Simulation summary

DFT (LDA) run on beta-Mg2Si, -1.2% uniaxial strain along [001] (remark: without LO-TO splitting) finished: ω_max(Γ) = 297 cm-1; vs experimental value: unstrained Mg2Si (Fm-3m): highest zone-centre phonon 267 cm⁻¹ (at 300 K)
MACE-MPA-0 (machine-learned potential) run on Rh2BaO6 (P-31m) (remark: without LO-TO splitting) finished: ω_max(Γ) = 578 cm-1
PET-MAD-S 1.6 (machine-learned potential) run on RbZn4P2Bi (R-3m), on the lattice of RbCd4P2Bi (remark: without LO-TO splitting) finished: ω_max(Γ) = 293 cm-1
PET-MAD-S 1.6 (machine-learned potential) run on Sn2AgAuPd (P3m1) (remark: without LO-TO splitting) finished: ω_max(Γ) = 164 cm-1
DFT-HSE06 run on CdScNaCl6 (P3) (remark: without LO-TO splitting) finished: ω_max(Γ) = 305 cm-1
MACE-MPA-0 (machine-learned potential) run on Ba4O3 (P-43m), +3.6% biaxial strain in the (111) plane, other dimensions held (remark: without LO-TO splitting) finished: ω_max(Γ) = 281 cm-1
Stillinger-Weber (force field) run on Hg3SSe2 (P31m) (remark: without LO-TO splitting) finished: ω_max(Γ) = 336 cm-1
DFT-PBEsol run on LiCs2SbBr6 (Fm-3m) (remark: without LO-TO splitting) finished: ω_max(Γ) = 221 cm-1
SevenNet-0 (machine-learned potential) run on IrCe6O12 (R-3) (remark: without LO-TO splitting) finished: ω_max(Γ) = 465 cm-1
DFT-PBEsol run on RhV (Cmmm), +1.5% biaxial strain in the (100) plane (remark: without LO-TO splitting) finished: ω_max(Γ) = 318 cm-1
DFT-PBEsol run on Cu4PdLa (Cmmm) (remark: without LO-TO splitting) finished: ω_max(Γ) = 270 cm-1
PET-OMat-S (machine-learned potential) run on Cu2ZnSnS2Te2 (Fmm2), at 4 GPa (remark: without LO-TO splitting) finished: ω_max(Γ) = 294 cm-1